Computed values

[DFT-PBEsol] ScInAg2F6 (space group Fm-3m) (remark: doubtful: the gap is so narrow that the bands may be inverted): directional harmonic mean hole mass ⟨1/m_h*⟩⁻¹ = 1.702 m₀
[r2SCAN+rVV10] rock-salt boron nitride (remark: doubtful: it includes the strain energy of another functional's geometry): relative energy vs. the P63/mmc polymorph = 1876 meV atom⁻¹
[PBE+D3(BJ)] TaGaAs2Br2 (space group Pm), 1 GPa: V/N = 22.3 Å3/atom
[DFT (LDA)] cubic barium difluoride, ε_biax = -3% in the (110) plane: calculated band gap = 6.36 eV [experimental value: unstrained BaF2 (Fm-3m): band gap 10.59 eV]
[PET-OMat-S (machine-learned potential)] Ga3Sc2Y3N8 (space group Cm): lowest zone-center optical phonon frequency (negative if imaginary) = -47.14 cm⁻¹
[DFT-PBEsol] MnNaAs (space group P4/nmm): V/N = 19.0 Å3/atom [experimental value: volume 20.87 Å³/atom (diffraction)]
[DFT-PBEsol] WN (tungsten mononitride) (space group P6_3mc): bulk modulus B = 321 GPa [experimental value: WN (P-6m2): bulk modulus 342 GPa (powder, hydrostatic volume compression)]
[DFT-PBEsol] hcp nickel, uniaxial [1-100] strain of +1.6%, laterally clamped: N(E) within ~0.2 eV of E_F = 2.050 states/eV per atom, spin polarisation near the Fermi level = -83.48 %, maximum spin magnetic moment on a single atom = 0.648 Bohr magnetons, energy relative to the unstrained structure = 2.894 meV atom⁻¹, applied uniaxial stress (σ > 0 for tension) = 5.565 GPa [experimental value: unstrained Ni (Fm-3m): ordered moment 0.6 μB (for Ni, reduced to saturation at 0 K)]
[r2SCAN+rVV10] B2NP (space group P-6m2), at 3 GPa: directional harmonic mean hole mass ⟨1/m_h*⟩⁻¹ = 0.110 m₀
[DFT-PBEsol] Pd3FeZr2 (space group R-3m): magnetization M = 0.27 Bohr magnetons per atom
[GFN1-xTB (tight binding)] Mo4S5Se3 (space group Pm), ε_biax = +0.8% in the (001) plane: directional harmonic mean hole mass ⟨1/m_h*⟩⁻¹ = 1.599 m₀
[DFT-PBE] Ta3CuO8 (space group Pmmn) (remark: doubtful: it includes the strain energy of another functional's geometry): formation energy from the elements = -2.51 eV atom⁻¹